## GaK3F6 in Fm-3m
HSE06 results
theoretical minimum direct energy gap: 8.30 eV

## PbAg2GeS4 in Ama2, (100)-oriented surface
r2SCAN results
surface energy: 0.23 J m-2

## LiFeO2 in Pna21
r2SCAN+U results
bulk modulus: 88 GPa
measured: LiFeO2 (disordered rock salt, Fm-3m): bulk modulus = 152.8 GPa (300 K, synchrotron powder XRD)

## Mg4O5H2 in P-3m1
r2SCAN+rVV10 results
modulus of rigidity (G): 80 GPa
modulus of elasticity in tension: 191 GPa

## MnCd6O8 in Fm-3m
HSE06 results
mean atomic volume: 13.2 A^3/atom

## AlZnHf in Imma
OFR2 results
mean atomic volume: 16.2 A^3/atom

## Ag2O3 in Fdd2
r2SCAN results
D_calc: 7.00 g/cc
formation energy with respect to competing phases: 86 meV atom⁻¹
cohesive energy per atom: 2.90 eV per atom
measured: density = 7.084 g/cm³

## Ti2PbO6 in C2/m
diffusion Monte Carlo on cohesion (with LDA's fixed nodes) results
diffusion Monte Carlo cohesive energy: 5.59 eV per atom

## Ru2Si in Pnma, (210)-oriented surface
r2SCAN results
surface energy: 2.26 J m-2

## Al4SrO7 in C2/c
HSE06 results
theoretical E_gap: 5.55 eV
measured: Al4SrO7 (C2/c): optical gap = 5.11 eV (powder, doped with 15% Dy3+, combustion synthesis, UV absorption)

## LaVGe3 in P63/mmc
r2SCAN results
largest local moment: 1.59 μB
magnetic polarization J: 0.00 T
magnitude of the spin polarization at the Fermi level: 0.00 %
energetic preference for ferromagnetism over the lowest-lying alternative ordering: -140 meV per magnetic atom

## PF5 in P63/mmc, (10-10)-oriented surface
r2SCAN+rVV10 results
IP: 10.24 eV